Simulation summary

## tetragonal B₃N₂P (space group No. 119), (110) in-plane biaxial strain of +0.75%
r²SCAN results
a-axis length: 2.791 Å
lattice parameter c: 11.95 Å
ρ: 3.261 g cm⁻³
mean nearest-neighbor separation: 1.682 Å
shortest N–neighbor distance in the first coordination shell: 1.642 Å
maximum first-shell bond length around nitrogen: 1.649 Å

## monoclinic TaMo (space group No. 12)
GGA-PBEsol results
resistivity ρ at 300 K: 7.3 μΩ cm

## trigonal ZrMoSe₃Te (space group No. 156), (0001) in-plane biaxial strain of +0.5%
HSE03 results
calculated electronic band gap: 0.00 eV

## trigonal NiCu₂ (space group No. 164)
r²SCAN results
volume per atom: 11.0 Å³ per atom

## L12 Ni₃In, -2.4% uniaxial strain parallel to [001]
GGA-PBEsol results
wavenumber of the lowest-lying optical phonon at the Brillouin zone centre (negative if imaginary): 130.7 cm-1

## trigonal Hg₆S₃Se₂Te (space group No. 157)
GGA-PBEsol results
bulk modulus K: 52 GPa

## tetragonal CoFe₈ (space group No. 139)
EAM (force field) results
volume per atom: 11.7 Å³ per atom

## ZrCuAl5 (space group P4/mmm)
MS2 results
E_form: -0.28 eV atom⁻¹

## tetragonal Sc₂AsO₂ (space group No. 139)
GGA-PBEsol results
a-axis length: 3.526 Å
lattice parameter c: 11.93 Å
ρ: 4.406 g cm⁻³
mean nearest-neighbor separation: 2.268 Å

## rhombohedral Ag₂SrSnCl₆ (space group No. 146)
HSE results
remark: without LO-TO splitting
top zone-centre optical mode: 219 cm-1

## orthorhombic Y₂NiZnSi₂ (space group No. 25), external pressure of 7.5 GPa
HSE results
calculated electronic band gap: 0.00 eV

## rhombohedral LiYTe₂ (space group No. 160)
DFT-LDA results
calculated min. direct gap: 1.980 eV

## tetragonal ZrInGa₂ (space group No. 119), in the ZrInAl₂ lattice
GGA-PBEsol results
ρλ figure of merit for basal-plane transport: 15.78 10⁻¹⁶ Ω m²
bulk resistivity × MFP, c direction: 17.19 10⁻¹⁶ Ω m²

## kyawthuite (SbBiO₄)
HSE results
remark: without LO-TO splitting
top zone-centre optical mode: 692 cm-1
experiment: highest zone-centre phonon 783 cm⁻¹ (powder, Raman)

## tetragonal CuHg₂GaSe₄ (space group No. 82)
HSE results
calculated min. direct gap: 0.498 eV
directional harmonic mean hole mass ⟨1/m_h*⟩⁻¹: 0.144 m₀

## SiGe (space group P-6m2), at 6 GPa
M06-SX results
calculated min. direct gap: 1.426 eV